With DFT-PBEsol, we obtain for ZrSnSe4 [I-4] a unit-cell parameter a of 5.754 Å, a length of lattice vector c of 10.92 Å, a theoretical density of 4.831 g/cm³, an average nearest-neighbour interatomic distance of 2.537 Å, a minimum first-shell coordination distance d_min of Sn of 2.553 Å and a maximum first-shell bond length around tin of 2.553 Å.

Calculations on α-GaHO2 (uniaxial strain ε = +0.75% along [010]) with DFT-PBEsol yield a unit-cell parameter a of 9.772 Å, a b-axis lattice constant of 2.998 Å, a length of lattice vector c of 4.468 Å, a theoretical density of 5.213 g/cm³, an average nearest-neighbour interatomic distance of 1.388 Å and a minimum first-shell coordination distance d_min of H of 1.042 Å. As measured, GaHO2 (Pnma) has a = 9.791, b = 2.973, c = 4.517 Å (293 K, diffraction, on the paper's own axes). As measured, unstrained GaHO2 (orthorhombic, Pnma) has a density of 5.23 g/cm³ (298 K).

With DFT-PBE, we obtain for Cr4Sb2Si [I4/mcm, #140] a unit-cell parameter a of 9.692 Å and a length of lattice vector c of 4.666 Å.

With PBE+U, we obtain for B7Er4EuFe2 [Cmmm, #65] a unit-cell parameter a of 8.069 Å, a b-axis lattice constant of 14.25 Å and a length of lattice vector c of 3.764 Å.

With DFT-PBEsol, we obtain for ordered In0.5Ga0.5N [P3m1, #156] (uniaxial strain ε = -0.5% along [11-20]) a unit-cell parameter a of 3.354 Å, a length of lattice vector c of 5.506 Å, a theoretical density of 6.602 g/cm³, an average nearest-neighbour interatomic distance of 1.991 Å, a minimum first-shell coordination distance d_min of In of 2.101 Å and a maximum first-shell bond length around indium of 2.170 Å.

With rev-vdW-DF2, we obtain for MoSeTe [P-6m2, #187] ((0001) in-plane biaxial strain of +1%) a unit-cell parameter a of 3.449 Å, a length of lattice vector c of 13.47 Å, a theoretical density of 7.236 g/cm³, an average nearest-neighbour interatomic distance of 2.645 Å, a minimum first-shell coordination distance d_min of Te of 2.717 Å and a maximum first-shell bond length around tellurium of 2.717 Å.

With DFT (r2SCAN), we obtain for α-germanium telluride (under 1.5 GPa pressure) a unit-cell parameter a of 4.158 Å, a length of lattice vector c of 10.72 Å, a theoretical density of 6.215 g/cm³, an average nearest-neighbour interatomic distance of 2.805 Å, a minimum first-shell coordination distance d_min of Ge of 2.805 Å and a maximum first-shell bond length around germanium of 3.204 Å. When GeTe (R3m) at ambient pressure is measured, the density is 6.2 g/cm³ (approximate). When GeTe (rhombohedral distorted rocksalt, R3m) at ambient pressure is measured, a = 4.165, c = 10.67 Å (309 K, hexagonal setting, neutron powder diffraction).

With DFT-PBE, we obtain for Co4Nb2Si7Ta2 [I4/mmm, #139] a unit-cell parameter a of 12.57 Å and a length of lattice vector c of 4.981 Å.

Calculations on AsHg3ISe4 [P63mc, #186] (under 4.5 GPa pressure) with DFT-PBEsol yield a unit-cell parameter a of 7.620 Å, a length of lattice vector c of 8.917 Å, a theoretical density of 8.291 g/cm³, an average nearest-neighbour interatomic distance of 2.555 Å, a minimum first-shell coordination distance d_min of Se of 2.421 Å and a maximum first-shell bond length around selenium of 2.631 Å. When AsHg3ISe4 (P63mc) at ambient pressure is measured, a = 7.705, c = 10.001 Å (single crystal, 293 K, single-crystal X-ray diffraction).

Calculations on NaNiO7V2 [P2/c, #13] with PBE+U yield a unit-cell parameter a of 8.450 Å, a b-axis lattice constant of 4.924 Å, a length of lattice vector c of 6.930 Å and a ∠(a, c) of the conventional cell of 113.7 °.

Calculations on S7SeSn3V [P3m1, #156] with rev-vdW-DF2 yield a unit-cell parameter a of 3.622 Å, a length of lattice vector c of 23.39 Å, a theoretical density of 4.438 g/cm³ and an average nearest-neighbour interatomic distance of 2.553 Å.

Calculations on AgMg2Sn2 [I41/amd, #141] with DFT-PBEsol yield a unit-cell parameter a of 4.691 Å, a length of lattice vector c of 20.98 Å, a theoretical density of 5.668 g/cm³, an average nearest-neighbour interatomic distance of 2.812 Å, a minimum first-shell coordination distance d_min of Ag of 2.787 Å and a maximum first-shell bond length around silver of 2.851 Å.

With DFT-PBE, we obtain for TaNbO5 [Pm] (-1.5% uniaxial strain along [001]) a unit-cell parameter a of 3.881 Å, a b-axis lattice constant of 3.878 Å, a length of lattice vector c of 6.738 Å, a theoretical density of 5.977 g/cm³, an average nearest-neighbour interatomic distance of 1.930 Å and a minimum first-shell coordination distance d_min of O of 1.872 Å.

With PBE+D3(BJ), we obtain for PdS6Ta2 [C2/m, #12] a unit-cell parameter a of 11.59 Å, a b-axis lattice constant of 3.245 Å, a length of lattice vector c of 9.839 Å, a theoretical density of 6.533 g/cm³, an average nearest-neighbour interatomic distance of 2.400 Å and a ∠(a, c) of the conventional cell of 114.8 °. Measurements on PdS6Ta2 (C2/m) find a = 11.787, b = 3.272, c = 9.971 Å (diffraction, on the paper's own axes).

With DFT-PBE, we obtain for C2SiTi3 [P63/mmc, #194] ((0001) in-plane biaxial strain of -0.8%) a unit-cell parameter a of 3.050 Å, a length of lattice vector c of 17.82 Å, a theoretical density of 4.529 g/cm³, an average nearest-neighbour interatomic distance of 2.204 Å, a minimum first-shell coordination distance d_min of Si of 2.702 Å and a maximum first-shell bond length around silicon of 2.702 Å. Experiment gives unstrained C2SiTi3 (P63/mmc) a = 3.067 Å and a density of 4.5 g/cm³ (polycrystal, 298 K).

With rev-vdW-DF2, we obtain for BN (boron nitride) [Fmm2, #42] (uniaxial strain ε = -3% along [001]) a unit-cell parameter a of 2.531 Å, a b-axis lattice constant of 6.514 Å, a length of lattice vector c of 4.214 Å, a theoretical density of 2.372 g/cm³, an average nearest-neighbour interatomic distance of 1.419 Å and a minimum first-shell coordination distance d_min of N of 1.419 Å. When unstrained BN (cubic, F-43m) is measured, the density is 3.49 g/cm³ (polycrystal, compact pressed at 2440 C, no residual graphitic BN, water immersion).